PBEsol, quasi-harmonic to first order run on BaZnSbF in P4/nmm finished: PBEsol coefficient of linear thermal expansion (CLTE) at room temperature, averaged over the three axes = 17.8 ppm/°C, PBEsol mean coefficient of linear thermal expansion (CLTE) between 300 and 1000 K = 18.3 ppm/°C, thermodynamic Gruneisen parameter γ_th from PBEsol at room temperature = 1.39, PBEsol temperature derivative of pressure at constant volume at room temperature = 2.37 MPa/K
PBEsol, quasi-harmonic to first order run on ZrFe4Al in F-43m finished: PBEsol coefficient of linear thermal expansion (CLTE) at room temperature, averaged over the three axes = 7.5 ppm/°C, PBEsol mean coefficient of linear thermal expansion (CLTE) between 300 and 1000 K = 8.0 ppm/°C, thermodynamic Gruneisen parameter γ_th from PBEsol at room temperature = 1.38, PBEsol temperature derivative of pressure at constant volume at room temperature = 4.12 MPa/K
PBEsol, quasi-harmonic to first order run on U2RhC2 in I4/mmm finished: PBEsol coefficient of linear thermal expansion (CLTE) at room temperature, averaged over the three axes = 6.7 ppm/°C, PBEsol mean coefficient of linear thermal expansion (CLTE) between 300 and 1000 K = 7.7 ppm/°C, thermodynamic Gruneisen parameter γ_th from PBEsol at room temperature = 1.44, PBEsol temperature derivative of pressure at constant volume at room temperature = 3.66 MPa/K
PBEsol, quasi-harmonic to first order run on Mg2Co5B4 in Pbam finished: PBEsol coefficient of linear thermal expansion (CLTE) at room temperature, averaged over the three axes = 9.0 ppm/°C, PBEsol mean coefficient of linear thermal expansion (CLTE) between 300 and 1000 K = 10.6 ppm/°C, thermodynamic Gruneisen parameter γ_th from PBEsol at room temperature = 1.61, PBEsol temperature derivative of pressure at constant volume at room temperature = 5.80 MPa/K
PBEsol, quasi-harmonic to first order run on Ni2Mn3O8 in C2/m finished: PBEsol coefficient of linear thermal expansion (CLTE) at room temperature, averaged over the three axes = 7.3 ppm/°C, PBEsol mean coefficient of linear thermal expansion (CLTE) between 300 and 1000 K = 9.1 ppm/°C, thermodynamic Gruneisen parameter γ_th from PBEsol at room temperature = 1.00, PBEsol temperature derivative of pressure at constant volume at room temperature = 3.17 MPa/K
PBEsol, quasi-harmonic to first order run on Cr2TeO6 in P42/mnm finished: PBEsol coefficient of linear thermal expansion (CLTE) at room temperature, averaged over the three axes = 5.1 ppm/°C, PBEsol mean coefficient of linear thermal expansion (CLTE) between 300 and 1000 K = 6.8 ppm/°C, thermodynamic Gruneisen parameter γ_th from PBEsol at room temperature = 1.085, PBEsol temperature derivative of pressure at constant volume at room temperature = 3.15 MPa/K; vs experiment: linear thermal expansion coefficient 4.79 10⁻⁶/K (powder, 295 to 973 K, high-temperature X-ray diffraction in vacuum)
PBEsol, quasi-harmonic to first order run on Pm3Er in P63/mmc finished: PBEsol coefficient of linear thermal expansion (CLTE) at room temperature, averaged over the three axes = 6.9 ppm/°C, PBEsol mean coefficient of linear thermal expansion (CLTE) between 300 and 1000 K = 7.8 ppm/°C, thermodynamic Gruneisen parameter γ_th from PBEsol at room temperature = 0.59, PBEsol temperature derivative of pressure at constant volume at room temperature = 0.79 MPa/K
PBEsol, quasi-harmonic to first order run on chalcopyrite CuAlTe2 finished: PBEsol coefficient of linear thermal expansion (CLTE) at room temperature, averaged over the three axes = 7.6 ppm/°C, PBEsol mean coefficient of linear thermal expansion (CLTE) between 300 and 1000 K = 8.2 ppm/°C, thermodynamic Gruneisen parameter γ_th from PBEsol at room temperature = 0.90, PBEsol temperature derivative of pressure at constant volume at room temperature = 1.30 MPa/K; vs experiment: linear thermal expansion coefficient 9.13 10⁻⁶/K (chalcopyrite, powder, 298 K, average over directions, (2a+c)/3, X-ray diffraction)
PBEsol, quasi-harmonic to first order run on NaGaTe2 in I4/mcm finished: PBEsol coefficient of linear thermal expansion (CLTE) at room temperature, averaged over the three axes = 29.7 ppm/°C, thermodynamic Gruneisen parameter γ_th from PBEsol at room temperature = 1.51, PBEsol temperature derivative of pressure at constant volume at room temperature = 2.19 MPa/K
PBEsol, quasi-harmonic to first order run on Ba2NiUO6 in Fm-3m finished: PBEsol coefficient of linear thermal expansion (CLTE) at room temperature, averaged over the three axes = 11.6 ppm/°C, PBEsol mean coefficient of linear thermal expansion (CLTE) between 300 and 1000 K = 12.6 ppm/°C, thermodynamic Gruneisen parameter γ_th from PBEsol at room temperature = 1.75, PBEsol temperature derivative of pressure at constant volume at room temperature = 4.36 MPa/K
PBEsol, quasi-harmonic to first order run on CaTaN2 in R-3m finished: PBEsol coefficient of linear thermal expansion (CLTE) at room temperature, averaged over the three axes = 8.7 ppm/°C, PBEsol mean coefficient of linear thermal expansion (CLTE) between 300 and 1000 K = 10.1 ppm/°C, thermodynamic Gruneisen parameter γ_th from PBEsol at room temperature = 1.94, PBEsol temperature derivative of pressure at constant volume at room temperature = 5.41 MPa/K